formula  space group  system  method  remark  result  experimental value
rhombohedral SrAl<sub>2</sub>SnO<sub>6</sub>  R3, No. 146  -  SevenNet-l3i5 (machine-learned potential)  -  bulk modulus 141 GPa  -
orthorhombic BaSrCaF<sub>6</sub>  Imm2, No. 44  -  GAM  -  direction-averaged optical dielectric constant 2.270; mean long-wavelength refractive index 1.507  BaSrCaF6 (alloy, Fm-3m): refractive index 1.4527 (at 633 nm, prism refractometer)
BaSrSi4  Immm  -  r2SCAN+D3(BJ)+SOC  -  calculated bandgap 0.00 eV  -
rhombohedral Cd<sub>7</sub>S<sub>4</sub>Se<sub>3</sub>  R3m, No. 160  -  Stillinger-Weber (force field)  -  Voigt–Reuss–Hill shear modulus 36.67 GPa; aggregate Young's modulus Y (VRH) 90.79 GPa; stiffness matrix element C11 108.7 GPa; stiffness matrix element C12 34.47 GPa; stiffness matrix element C13 30.10 GPa; stiffness matrix element C33 113.1 GPa  -
In2SSe2  Cm  -  GGA-PBEsol  doubtful  direction-averaged optical dielectric constant 7.799; mean long-wavelength refractive index 2.793  -
trigonal HfTiSe<sub>2</sub>Te<sub>2</sub>  P-3m1, No. 164  uniaxial strain ε = +1.5% along [11-20]  r2SCAN+D3(BJ)  -  mean atomic volume 26.1 Å^3/atom  -
PdAgO2  Pmmm  -1% biaxial strain in the (001) plane  rev-vdW-DF2  -  density of states within about 0.2 eV of the Fermi energy 0.465 states/eV per atom; Fermi velocity averaged over the Fermi surface 3.141 10⁵ m/s; E(ε) − E(0) 1.375 meV atom⁻¹; mean in-plane stress σ<sub>∥</sub> (positive = tensile) -1.373 GPa  -
tetragonal Pt<sub>3</sub>Ni<sub>2</sub>Cu  P4/mmm, No. 123  -  MS0  doubtful  formation energy per atom -0.18 eV/atom  -